{"compound": "Ti2InC", "space_group": "P63/mmc", "method": "HSE06 hybrid DFT", "volume per atom [A^3/atom]": 14.8}
{"compound": "SmCrO3 (samarium orthochromite)", "space_group": "Pnma", "measured": "SmCrO3 (Pm-3m): volume 11.50 Å³/atom (diffraction)", "method": "rev-vdW-DF2", "volume per atom [A^3/atom]": 11.3}
{"compound": "C15 Al2Ca", "measured": "volume 21.49 Å³/atom (diffraction)", "method": "DFT (PBEsol)", "volume per atom [A^3/atom]": 20.8}
{"compound": "α-tristrontium phosphate", "space_group": "R-3m", "measured": "volume 12.76 Å³/atom (300 K, diffraction)", "method": "revPBE", "volume per atom [A^3/atom]": 13.7}
{"compound": "pyrite-type NiSe2", "space_group": "Pa-3", "measured": "volume 17.67 Å³/atom (diffraction)", "method": "optB86b-vdW", "volume per atom [A^3/atom]": 17.1}
{"compound": "Cu2Rb2S4Ti", "space_group": "P42/mcm", "measured": "volume 22.95 Å³/atom (153 K, diffraction)", "method": "r2SCAN meta-GGA", "volume per atom [A^3/atom]": 23.1}
{"compound": "fluorite-type mercury difluoride", "measured": "volume 14.17 Å³/atom (diffraction)", "method": "MS2", "volume per atom [A^3/atom]": 14.2}
{"compound": "Ni2NbSn", "space_group": "Fm-3m", "measured": "volume 14.58 Å³/atom (diffraction)", "method": "r2SCANh", "volume per atom [A^3/atom]": 14.4}
{"compound": "B2CsNbO6", "space_group": "Pmn21", "measured": "volume 14.58 Å³/atom (diffraction)", "method": "r2SCAN+rVV10", "volume per atom [A^3/atom]": 14.5}
{"compound": "BrCuSe3", "space_group": "Pmna", "measured": "volume 24.80 Å³/atom (diffraction)", "method": "r2SCAN+D3", "volume per atom [A^3/atom]": 25.0}
{"compound": "Tl3AsSe3", "space_group": "R3m", "measured": "volume 28.50 Å³/atom (diffraction)", "method": "BEEF-vdW", "volume per atom [A^3/atom]": 32.8}
{"compound": "face-centered cubic iridium", "measured": "volume 14.15 Å³/atom (diffraction)", "method": "revPBE+D3", "volume per atom [A^3/atom]": 14.0}
{"compound": "Ga4Mn", "space_group": "Im-3m", "method": "optB86b-vdW", "volume per atom [A^3/atom]": 17.2}
{"compound": "CsErSe3Zn", "space_group": "Cmcm", "measured": "volume 29.45 Å³/atom (153 K, diffraction)", "method": "rev-vdW-DF2", "volume per atom [A^3/atom]": 29.2}
{"compound": "C14 ScFe2", "space_group": "P63/mmc", "measured": "ScFe2 (Fd-3m): volume 14.53 Å³/atom (diffraction)", "method": "DFT-LDA", "volume per atom [A^3/atom]": 12.7}
{"compound": "Cs2AgBiCl6 double perovskite", "space_group": "Fm-3m", "measured": "volume 31.43 Å³/atom (293 K, diffraction)", "method": "revTPSS", "volume per atom [A^3/atom]": 31.9}
{"compound": "LaRh", "space_group": "Cmcm", "method": "DFT (PBEsol)", "volume per atom [A^3/atom]": 22.6}
{"compound": "half-Heusler zirconium nickel stannide", "measured": "volume 18.91 Å³/atom (diffraction)", "method": "r2SCANh", "volume per atom [A^3/atom]": 18.9}
{"compound": "D03 Fe3Ga", "space_group": "Fm-3m", "measured": "Fe3Ga (Pm-3m): volume 12.67 Å³/atom (diffraction)", "method": "optB88-vdW", "volume per atom [A^3/atom]": 11.8}
{"compound": "sphalerite-type cadmium(II) telluride", "measured": "volume 34.01 Å³/atom (diffraction)", "method": "optB86b-vdW", "volume per atom [A^3/atom]": 35.1}
{"compound": "orthorhombic europic fluoride", "measured": "volume 12.74 Å³/atom (diffraction)", "method": "r2SCAN meta-GGA", "volume per atom [A^3/atom]": 12.7}
{"compound": "CsPbI2Br", "space_group": "Pnma", "measured": "CsPbI2Br (P21/m): volume 48.16 Å³/atom (295 K, diffraction)", "method": "LAK", "volume per atom [A^3/atom]": 47.2}
{"compound": "OsAl2", "space_group": "I4/mmm", "method": "DFT (PBEsol)", "volume per atom [A^3/atom]": 13.8}
{"compound": "C15 Ir2Sc", "measured": "volume 16.53 Å³/atom (diffraction)", "method": "r2SCAN+rVV10", "volume per atom [A^3/atom]": 16.5}
{"compound": "GdC2", "space_group": "I4/mmm", "method": "vdW-DF2", "volume per atom [A^3/atom]": 15.8}
{"compound": "AgTe2Tl", "space_group": "I-4m2", "measured": "volume 29.23 Å³/atom (diffraction)", "method": "LAK", "volume per atom [A^3/atom]": 32.9}
{"compound": "211 MAX phase vanadium aluminium carbide", "method": "HSE06 hybrid DFT", "volume per atom [A^3/atom]": 11.6}
{"compound": "wurtzite indium mononitride", "space_group": "P63mc", "measured": "volume 15.39 Å³/atom (diffraction)", "method": "r2SCAN0", "volume per atom [A^3/atom]": 15.2}
{"compound": "NaAsSe2", "space_group": "Pbca", "measured": "volume 26.13 Å³/atom (diffraction)", "method": "r2SCAN+D3", "volume per atom [A^3/atom]": 25.6}
{"compound": "CuDyGe", "space_group": "P63mc", "method": "revPBE", "volume per atom [A^3/atom]": 19.5}
{"compound": "NdB4", "space_group": "P4/mbm", "measured": "volume 10.56 Å³/atom (diffraction)", "method": "DFT (PBE)", "volume per atom [A^3/atom]": 10.8}
{"compound": "CaN2Zn2", "space_group": "P-3m1", "method": "HSE06+D3", "volume per atom [A^3/atom]": 11.8}